Simulation summary

Fe6Pt3PdNi2 (space group P4/mmm) by DFT-PBEsol => lattice constant a 2.635 angstrom, unit cell dimension c 21.72 angstrom, ρ 12.60 g/cm^3, average distance from each atom to its closest neighbor 2.561 angstrom
AsSb (space group P21/m, #11) by r²SCAN+D3(BJ) => average volume per atom 29.5 Å^3/atom; vs experiment: AsSb (R-3m): volume 25.35 Å³/atom (diffraction)
GePd2SiV2 (space group Pmc21, #26) by DFT-PBEsol => average volume per atom 14.0 Å^3/atom
F2Fr3H (space group P-3m1, #164) by HLE17 => effective mass of electrons 0.47 m_e
FeGa2 (space group Fddd, #70) by DFT (r2SCAN) => average volume per atom 12.8 Å^3/atom
In3Ni2 (space group P-3m1, #164), under uniaxial strain of -2.4% in the [0001] direction by DFT (r2SCAN) => density of states within about 0.2 eV of the Fermi energy 0.328 states/eV per atom, uniaxial stress (tension positive) -4.420 GPa
BaMoS4 (space group I41/a, #88), +2.4% biaxial strain parallel to (001), zero out-of-plane strain by PET-OMat-S (machine-learned potential) => E_strained − E_unstrained 6.205 meV/atom, average of the two in-plane principal stresses (tension taken as positive) 1.342 GPa
bismuth oxysulphide (space group Pnnm, #58), under an applied pressure of 1.5 GPa by PET-OMat-S (machine-learned potential) (remark: doubtful: the cell's symmetry or starting geometry may have kept it from a lower structure) => average volume per atom 17.8 Å^3/atom
BaClS (space group C2/m, #12) by hybrid DFT (HSE06) => E_form -2.07 eV per atom
Co5Mn2Pt (space group P4mm, #99) by DFT-PBEsol => average volume per atom 11.6 Å^3/atom
Hg3S2Se2Zn (space group P3m1, #156), under uniaxial strain of +0.5% in the [1-100] direction by PET-MAD-S 1.6 (machine-learned potential) => average volume per atom 26.2 Å^3/atom
AlInIr2Mg2Ti2 (space group P-4m2, #115), (001) plane strained biaxially by -1% by HSEsol => calculated bandgap energy 1.17 eV
Fe2Ni2Pd5Si (space group P4/mmm, #123) by PET-OMat-S (machine-learned potential) => E_form -0.09 eV per atom
CSbV6 (space group R-3, #148) by HISS => average volume per atom 12.8 Å^3/atom
NiWSe4 (space group P2/c), -0.75% uniaxial strain along [100] by DFT (LDA) => density of states within about 0.4 eV of the Fermi energy 0.667 states/eV per atom
Au4Sb4Sr (space group I4/m, #87), constrained to the SrAu4Bi4 lattice by r²SCAN+SOC => calculated bandgap energy 0.00 eV